DFT results

Al2GaInSb2As2 (space group Cm, No. 8) was studied in GGA-PBEsol, where its wavenumber of the lowest-lying optical phonon at the Brillouin zone centre (negative if imaginary) equals 33.93 1/cm.

Cd3BeSe2Te2 (space group C2, No. 5) was studied in HSE (remark: doubtful: it includes the strain energy of another functional's geometry), where its Be2SeTe–Cd2SeTe mixing energy (I-42d endmembers as reference) equals 22.20 meV per atom.

Within GGA-PBEsol, zirconium palladium arsenide (ZrPd5As) (space group P4/mmm, No. 123) is found to have a cell volume per atom of 16.0 Å³ per atom.

Mg3Zn2Te5 (space group I-4m2) was studied in B1WC, where its calculated bandgap energy equals 2.50 eV.

Within PET-OMat-S (machine-learned potential), molybdenum tin antimonide (Mo2Sn3Sb) (space group Fmm2, No. 42) is found to have a bulk elastic modulus of 116 GPa.

Within PET-MAD-S 1.6 (machine-learned potential), Ga3InAs2SbP (space group Pm, No. 6) is found to have a cell volume per atom of 25.1 Å³ per atom.

In2GeTe (space group I-42d, No. 122) (+0.8% (001) biaxial strain) was studied in PET-MAD-S 1.6 (machine-learned potential), where its cell volume per atom equals 32.7 Å³ per atom.

Within PBEsol+U, CuSrBaLiO4 (space group Pmmm, No. 47) is found to have a cell volume per atom of 13.9 Å³ per atom.

Within PET-OMat-S (machine-learned potential), CdCu2SiS2Te2 (space group C2, No. 5) (+2% axial strain along [001] at fixed cross-section) (remark: without LO-TO splitting) is found to have a maximum zone-center phonon frequency (no LO-TO splitting) of 428 1/cm.

Within SevenNet-l3i5 (machine-learned potential), rubidium cesium mercury arsenide (RbCsHg2As2) (space group P-3m1, No. 164) is found to have a G_Hill of 10.83 GPa, a Hill-averaged Young's modulus of 28.05 GPa, a C11 of 66.95 GPa, a C12 of 35.96 GPa, a C13 of 9.28 GPa and a C33 of 18.35 GPa.

C49 HfSi2 (space group Cmcm) was studied in HSE, where its cell volume per atom equals 16.2 Å³ per atom. When it is measured, the volume is 16.23 Å³/atom (diffraction).

Within rev-vdW-DF2, lithium yttrium bismuth telluride (Li2YBiTe4) (space group P2/m, No. 10) is found to have a mh* (harmonic average over directions) of 0.231 m_e, a G_Hill of 20.88 GPa, a Hill-averaged Young's modulus of 52.26 GPa, a Poisson's ratio νH in the Hill approximation of 0.251 and an isotropic aggregate VP of 3.289 km/s.

In6GaSbAs6 (space group R3m) was studied in r²SCAN+D3(BJ)-ATM, where its formation energy from the elements equals -0.35 eV/atom.

barium palladium platinum hydride (Ba2PdPtH8) (space group C2/m, No. 12) was studied in PET-MAD-S 1.6 (machine-learned potential), where its formation energy from the elements equals -0.52 eV/atom.

Within r²SCAN, chalcopyrite silver gallium telluride (ε_[110] = -0.75%, uniaxial) is found to have a wavenumber of the lowest-lying optical phonon at the Brillouin zone centre (negative if imaginary) of 30.21 1/cm.

Within PBEsol+D3(BJ), InGa3As4 (space group Pmm2) (remark: doubtful: it includes the strain energy of another functional's geometry) is found to have a formation energy from the elements of -0.22 eV/atom.

Within GGA-PBEsol, BaSrAsSbO6 (space group Cm) is found to have a G_Hill of 52.04 GPa, a Hill-averaged Young's modulus of 136.6 GPa, a Poisson's ratio νH in the Hill approximation of 0.312, an isotropic aggregate VP of 5.506 km/s and a polycrystalline transverse sound velocity of 2.876 km/s.

rubidium potassium thallium bromide (Rb2KTlBr4) (space group P2/m, No. 10) was studied in PET-OMat-S (machine-learned potential), where its cell volume per atom equals 40.7 Å³ per atom.

Within GGA-PBEsol, strontium barium oxide (SrBaO4) (space group C2/m, No. 12) (remark: without LO-TO splitting) is found to have a maximum zone-center phonon frequency (no LO-TO splitting) of 921 1/cm.

Within HSE, LiCd2GaSe4 (space group I-4) is found to have a calculated bandgap energy of 2.24 eV.

Ti4ZnC2P (space group P-6m2) was studied in optB86b-vdW, where its DOS near EF (about ±0.2 eV) equals 0.669 states/eV per atom.

Within SevenNet-0 (machine-learned potential), the Ti-Pt-Al compound Ti2PtAl3 (space group P3m1, No. 156) is found to have a wavenumber of the lowest-lying optical phonon at the Brillouin zone centre (negative if imaginary) of 43.45 1/cm.

magnesium lead tin telluride (MgPb2SnTe4) (space group P2/m, No. 10) was studied in PBEsol0, where its calculated bandgap energy equals 1.00 eV.

the Hf-Ag-Cu compound Hf4AgCu (space group P4/mmm, No. 123) was studied in GGA-PBEsol, where its C33 equals 167.8 GPa, its C44 equals 77.13 GPa, its Poisson's ratio νH in the Hill approximation equals 0.303, its isotropic aggregate VP equals 3.983 km/s, its polycrystalline transverse sound velocity equals 2.118 km/s and its θD^el equals 264.0 K.